First-principles data

WSeTe in P$\bar{3}$m1, two-dimensional crystal, thickness of 4 layers; PBE+rVV10L; ionization energy 4.12 eV
C, point defect Li$_{\mathrm{C}}$ in a sheet, x_Li = 3.12%; PBE (remark: doubtful: the moment doesn't fit the electron count, so bands are partly filled on this k-mesh); net spin moment of the cell 2.555 μB; largest spin moment on one atom 0.244 μB
L12 Ni3Fe in Pm-3m, (111) surface, 10.2 Å film; WC; density of states within about 0.2 eV of the Fermi level 0.863 states/eV per atom; spin polarisation near the Fermi level -62.15 %; largest spin moment on one atom 2.970 μB
Ta$_{3}$Nb$_{2}$C$_{5}$ in C2/m, point defect Hf$_{\mathrm{Ta}}$ (site 2 of 2), x_Hf = 16.7%; r²SCAN; lattice constant a 10.03 Å; lattice constant b 4.487 Å; lattice constant c 7.094 Å; mean distance from the doped site to its 6 nearest neighbours 2.264 Å; change in volume per atom 0.943 %
zinc-blende CdTe in F-43m; PBE; volume 36.8 Å³ per atom; vs experimental value: volume 34.01 Å³/atom (diffraction)
In$_{3}$AlGa$_{2}$Se$_{6}$ in Cm; MACE-MPA-0+D3(BJ) (machine-learned potential) (remark: doubtful: it relaxed to a cell whose proportions differ from the given one's by over 8%); volume 25.5 Å³ per atom
Hf$_{3}$Zr$_{2}$N$_{5}$ in R$\bar{3}$m, neutral point defect V$_{\mathrm{Hf}}$ (site 1 of 2), supercell of 30 atoms; PBE; mean outward shift of the defect site's first shell of neighbours 0.102 Å; largest shift of a host atom 0.109 Å
3R-WS2 in R3m, sheet, 1 layer; r2SCAN+rVV10; cleavage energy 0.35 J/m²
ReRh, slab model of the (110) surface, roughly 10 Å in thickness, a {100} face of the cubic parent, outermost rhodium substituted with platinum; PBE; work function 5.07 eV
Al3GaSb4 in P-43m; SCAN (remark: doubtful: it includes the strain energy of another functional's geometry); energy of mixing from GaSb and AlSb in the F-43m structure 3.086 meV/atom
Sc$_{5}$InN$_{6}$ in C2/m; PBE; electron effective mass 0.33 electron masses
tetragonal LaC2 in I4/mmm, B substituting for C, 1 in 16; r²SCAN; lattice constant a 3.962 Å; lattice constant c 6.617 Å; mean distance from the doped site to its nearest neighbour 1.400 Å; change in volume per atom 1.386 %
NiCuAl in P3m1, point defect Ge$_{\mathrm{Al}}$, x_Ge = 25%; rev-vdW-DF2; density of states within about 0.4 eV of the Fermi level 0.568 states/eV per atom
Sn$_{4}$S$_{5}$Se$_{3}$ in Pm; LDA (remark: doubtful); hole mass (harmonic mean over directions) 0.688 m_e
HfTiV$_{2}$O$_{8}$ in P1; PBEsol; magnetic moment 0.17 μB per atom
HfSiO$_{4}$ in Cmmm, (010) facet, 9.8 Å slab; PBE0@PBE; theoretical band gap 3.70 eV; vs experimental value: bulk HfSiO4 (amorphous): band gap 6.0 eV